According to r2SCAN, Mn5Co2 [C2/m, #12] has a B0 of 109 GPa.
At the derived from diffusion Monte Carlo on cohesion (with LDA's fixed nodes) and from the RPA on formation and cohesion (on r2SCAN's orbitals) level, Ba3SrO4 [Amm2] shows a RPA underestimation of the cohesive energy of 0.10 eV atom⁻¹.
At the PBEsol level, Hf4CN3 [R-3m] shows a V/N of 12 Å3/atom.
At the r2SCAN level, AlF3 [Pm-3m] shows a shear modulus μ of 84 GPa and an E of 210 GPa.
According to PBEsol, the (112) surface of MnFe2B4 [Immm] has a vacuum work function of 5.2 eV.
At the r2SCAN level, Fe4Pt [I4/m, #87] shows a mass per unit volume of 11.01 g cm⁻³, an E_compound − E_competing phases of 5 meV/atom, a cohesive energy of 5.04 eV atom⁻¹ and an electronic density of states at the Fermi level N(EF) of 0.53 per eV per atom.
At the r2SCANh level, Sc4V2O9 [P-3c1, #165] (remark: the magnetic order is undecided) shows a largest local moment of 1.51 μB, a Js of 0.28 T and an energy advantage of parallel spin alignment over the best alternative arrangement of 5 meV per magnetic atom.
According to r2SCAN, Y12Co6Te [Im-3] has a B0 of 52 GPa.
According to r2SCAN+rVV10, Rb6Au2Se [R-3m, #166] has a magnetic moment of 0.0 Bohr magnetons per atom.
At the r2SCAN level, Sc2OSe2 [Pnma, #62] shows an E_f of -2.5 eV atom⁻¹.
According to derived from r2SCAN and from the RPA on formation and cohesion (on r2SCAN's orbitals), Sr2CuGaO3S [P4/nmm, #129] has a RPA correction to the DFT formation energy of -0.05 eV atom⁻¹.
At the HSE06 level, Cd5Te4S [P3m1, #156] shows a theoretical bandgap of 1.0 eV.
According to r2SCAN, Gd5Pb3 [P63/mcm, #193] has a B0 of 57 GPa.
At the DFT (r2SCAN) level, NiV2Te2O10 [P-1, #2] (start: r²SCAN) shows a band gap of the r2SCAN starting point for G0W0 of 1.93 eV.
At the PBEsol level, V6SnSi [Pm-3] shows a mass per unit volume of 6.88 g cm⁻³, an E_compound − E_competing phases of 23 meV/atom and an electronic density of states at the Fermi level N(EF) of 1.62 per eV per atom.
According to r2SCAN+rVV10, Y2PbTe [I41/amd, #141] has a mass per unit volume of 7.09 g cm⁻³, an E_compound − E_competing phases of -25 meV/atom, a cohesive energy of 4.80 eV atom⁻¹ and an electronic density of states at the Fermi level N(EF) of 0.14 per eV per atom.
At the r2SCAN level, LaMg2Ni9 [R-3m, #166] shows a theoretical bandgap of 0.0 eV.
At the r2SCAN+rVV10 level, Ba4Ti3O10 [I4/mmm, #139] shows a mass per unit volume of 6.09 g cm⁻³, an E_compound − E_competing phases of 2 meV/atom and a cohesive energy of 6.50 eV atom⁻¹.
At the r2SCAN level, the (103) facet of Mn2FeGa3 [P4/mmm, #123] shows a specific surface energy of 1.1 J/m2.
According to r2SCAN+rVV10, zinc-blende CdS [F-43m] has an E_f of -0.8 eV atom⁻¹. Measurements on it find a formation enthalpy of -148 kJ/mol, or -0.765 eV per atom (give or take 0.022, at 298 K, by oxide melt solution calorimetry).
According to HSE06 under pressure (with r2SCAN's cells and pressures), Ca2ScNbO6 [P21/c] has a HSE06 minimum direct gap deformation potential dE_g^dir/d ln V of -1.98 eV.
According to HSE06, wolframite-type InVO4 [P2/c] has a theoretical minimum direct band gap of 3.04 eV.
According to r2SCAN, the (110) facet of cementite-type Co3C has a vacuum work function of 4.7 eV.
According to r2SCAN+rVV10, CuMg2InS4 [I-42m, #121] has a shear modulus μ of 22 GPa and an E of 61 GPa.
At the r2SCAN+U level, clinopyroxene CaMnSi2O6 shows a V/N of 12 Å3/atom. When it is measured, the volume is 11.48 Å³/atom (diffraction).
At the r2SCAN level, MnPd3Cu4 [Immm, #71] shows a shear modulus μ of 58 GPa and an E of 154 GPa.
At the r2SCAN+rVV10 level, Mg3ZnS4 [P-43m, #215] shows an E_f of -1.5 eV atom⁻¹.
At the r2SCAN+rVV10 level, the (11-20) facet of AgTaF6 [R-3, #148] (remark: perhaps lowered by a distortion) shows a specific surface energy of 0.3 J/m2.
At the HSE06 level, Ti2VO4 [Cc, #9] shows a theoretical minimum direct band gap of 1.46 eV, a mass per unit volume of 4.37 g cm⁻³ and an E_compound − E_competing phases of 128 meV/atom.
According to r2SCAN, the (101) surface of SrV2O5 [Pmmn] has an ionization potential (IP) of 3.9 eV.
According to r2SCAN+rVV10, Cd2Zn2TeSe3 [C2, #5] has a magnetic moment of 0.0 Bohr magnetons per atom.
According to r2SCAN+rVV10, Mg2TeSe [R3m, #160] has a mass per unit volume of 3.58 g cm⁻³, an E_compound − E_competing phases of 38 meV/atom and a cohesive energy of 3.42 eV atom⁻¹.